DFT results

Q: What does r2SCAN give for a sheet of 2H-WSSe [P63mc] (3 layers) (remark: doubtful)?
A: The IP is 5.86 eV.

Q: What does HSE06@PBE give for the (11-20) surface of alpha-GeTe (film thickness 6.2 Å)?
A: The conduction band minimum below the vacuum level is 4.11 eV.
Experimentally, GeTe (R3m) has an electron affinity of 4.2 eV (2e+20 carriers per cm³, from Al-Al2O3-GeTe junction, tunnelling).

Task: estimate the PBE+D3(BJ) result for a neutral Mo vacancy (site 1 of 3) in Mo3WS6Se2 [P3m1] (36 atoms per supercell).
Answer: mean outward NN displacement Δr around the defect 0.053 Å and maximum host-atom displacement Δr_max 0.079 Å

Task: estimate the PBE+D3(BJ) result for substitutional Bi on the S site (site 2 of 6) in ordered SnS1.5Se0.5 [P3m1] (dopant: Bi, 5.56%).
Answer: net magnetic moment of the simulation cell (spin only) 1.096 μB and maximum local spin moment 0.171 μB

Q: What does r2SCAN give for ZnCd3S3Se [R3m]?
A: The lattice constant a is 8.221 Å and the lattice parameter c is 10.13 Å.

Task: estimate the PET-OMAD-S (machine-learned potential) result for ZnTl2GeSe4 [I-42m].
Answer: E_form -0.42 eV/atom

Q: What does LDA give for substitutional C on the Ga site in GaS [R-3m] (dopant: C, 7.14%) (remark: doubtful: the moment doesn't fit the electron count, so bands are partly filled on this k-mesh)?
A: The net magnetic moment of the simulation cell (spin only) is 0.851 μB and the maximum local spin moment is 0.099 μB.

Q: What does PBEsol give for the (11-20) surface of PdFe [R-3m] (film thickness 6.7 Å)?
A: The work function is 4.51 eV.

Q: What does PBE give for substitutional Au on the Li site in Sn5Li2 [P4/mbm] (1 out of 8) (remark: doubtful)?
A: The density of states within about 0.4 eV of the Fermi energy is 0.358 states/eV per atom.

Task: estimate the PBE result for substitutional Br on the S site in Zn3CdSeSTe2 [Cm] (1 out of 4).
Answer: calculated widest band gap in the vicinity of the Fermi level 0.702 eV and calculated HOMO-LUMO gap 0.000 eV

Task: estimate the PBE0@PBE result for the (110) surface of vacancy-ordered double perovskite Cs2PtBr6 [Fm-3m] (11.3 Å film).
Answer: calculated minimum direct band gap 3.127 eV
Measurements on bulk Cs2PtBr6 (Fm-3m) find an optical gap of 1.88 eV (powder).

Task: estimate the PBEsol result for the (10-10) surface of AlAg [R-3m] (film thickness 6.7 Å).
Answer: mean nearest-neighbor separation 2.660 Å, slab thickness between the outermost nuclei 5.180 Å and minimum atomic pair distance r_min 2.621 Å

Q: What does HSE06@PBE give for a thin film exposing the (110) face of PbSe (about 13 Å thick, with tin in place of the outermost lead)?
A: The calculated minimum direct band gap is 1.336 eV.

Q: What does PBE give for the (11-20) surface of Ru2NiCu [R-3m] (5.2 Å film)?
A: The calculated band gap is 0.00 eV.

Q: What does r2SCAN+D3(BJ) give for a neutral Se vacancy (site 2 of 3) in As2Se3 [C2/m] (30-atom supercell, As-rich conditions)?
A: The defect formation enthalpy ΔHf is 0.87 eV.

Q: What does PBE+D2 give for a sheet of 4H-SnS2 [P63mc] (3 layers)?
A: The conduction band minimum below the vacuum level is 5.31 eV.
Experimentally, SnS2 (P-3m1) has an electron affinity of 4.24 eV.

Task: estimate the LAK result for Se substituting for Te in Pb3S2Te [P-3m1] (1 in 4) (remark: doubtful: it includes the strain energy of another functional's geometry).
Answer: substitution energy E_sub -0.47 eV

Q: What does PW91 give for the (110) surface of B2 AlNi [Pm-3m] (film thickness 8.2 Å)?
A: The density of states within about 0.2 eV of the Fermi energy is 0.507 states/eV per atom.

Q: What does vdW-DF give for Hf2N2Se [P-3m1] (remark: doubtful: it includes the strain energy of another functional's geometry)?
A: The E_form is -1.82 eV/atom.

Task: estimate the r2SCAN+D3(BJ) result for Ge substituting for Ga (site 3 of 4) in Ga6As5Sb [R3] (1 in 12) (remark: doubtful: it includes the strain energy of another functional's geometry).
Answer: substitution energy E_sub 1.57 eV

Task: estimate the LDA result for the (100) surface of Nb3B2 [P4/mbm] (film thickness 6.2 Å).
Answer: work function 4.19 eV
Experimentally, Nb3B2 (P4/mbm) has a work function of 3.37 eV (298 K).

Task: estimate the PBE result for the (111) surface of cubic K2PtBr6 [Fm-3m] (5.8 Å film).
Answer: IP 6.27 eV

Q: What does PBE give for GaCu2Ba [R-3m]?
A: The density of states within about 0.2 eV of the Fermi energy is 0.514 states/eV per atom and the average vF is 5.781 10⁵ m/s.

Q: What does HSE06@PBE give for α-SnS?
A: The calculated band gap is 1.42 eV.
Experimentally, it has a band gap of 1.05 eV (alpha-SnS, orthorhombic Pnma).